Computed values

With LAK, we obtain for tetragonal In4AgTa5 (P4/mmm) (16 GPa) an electronic density of states near the Fermi level (within about 0.2 eV) of 0.464 states/eV per atom.

With r2SCAN-L, we obtain for orthorhombic Sc2BaB2O7 (Cmcm) an electron effective mass of 1.24 m_0.

Calculations on monoclinic ordered Mg0.2Hg0.4Zn0.4Te (C2) with r2SCAN yield an energy difference ΔE with respect to the I-4m2 ordered configuration of 0.432 meV atom⁻¹.

Calculations on triclinic C12H12N2Te2 (P-1) (6 GPa) with r2SCAN+D3(BJ) yield a cell volume per atom of 9 Å³ per atom. In experiments on C12H12N2Te2 (P-1) at ambient pressure, the volume is 11.63 Å³/atom (93 K, diffraction).

Calculations on trigonal TiCdSeO6 (P-31c) with HSE06 yield a computed E_g^dir of 3.757 eV.

With PET-OMat-S (machine-learned potential), we obtain for orthorhombic Na3BrI2 (Imm2) a cell volume per atom of 43 Å³ per atom.

With MS2, we obtain for BaSnO3 (P4/mmm) (on the lattice of BaTiO3) a computed energy gap of 2.7 eV. In experiments on unstrained BaSnO3 (perovskite, Pm-3m), the band gap is 3.0 eV (approximate).

With r2SCAN, we obtain for trigonal MoRu2TiN4 (P-3m1) (9 GPa) a lattice parameter a of 2.856 Å, a c lattice constant of 10.96 Å, a calculated density of 8.620 g/cm3, a mean nearest-neighbour (NN) spacing of 2.105 Å, a shortest center-to-vertex distance in the Mo coordination polyhedron of 2.135 Å and a d_max from Mo to its first coordination shell of 2.135 Å.

With PBEsol+DMFT, we obtain for rhombohedral BiRuNaSbO6 (R3) (biaxially strained by -1.2% in the (0001) plane) a largest long-lived d-shell local moment in the paramagnetic state of 0.914 μ_B and a largest unscreened (instantaneous) d-shell local moment of 1.375 μ_B.

Calculations on SnGe2SiO8 (Cmmm) (+0.8% uniaxial strain along [010]) with MACE-MPA-0 (machine-learned potential) yield a strain-induced change in total energy of 0.722 meV atom⁻¹ and a uniaxial normal stress (compression negative) of 2.920 GPa.

Calculations on hexagonal CuPt5 (P-62m) ([0001]–[1-100] shear strain: +1.8%) with r2SCAN yield a mean nearest-neighbour (NN) spacing of 2.732 Å, a shortest center-to-vertex distance in the Pt coordination polyhedron of 2.731 Å and a d_max from Pt to its first coordination shell of 2.811 Å.

Calculations on cubic Co3V (Pm-3m) (biaxially strained by +0.8% in the (001) plane) with PBEsol yield an electronic density of states near the Fermi level (within about 0.2 eV) of 0.833 states/eV per atom, a mean Fermi velocity ⟨v_F⟩ of 2.804 10⁵ m/s, a strain-induced change in total energy of 1.913 meV atom⁻¹ and a mean in-plane stress σ_∥ (positive = tensile) of 3.575 GPa.